First-principles data

Calculations on InS (No. 58) with WC yield a calculated minimum direct energy gap of 1.747 eV. When it is measured, the smallest direct gap is 2.58 eV (orthorhombic, single crystal, 10 K, optical absorption).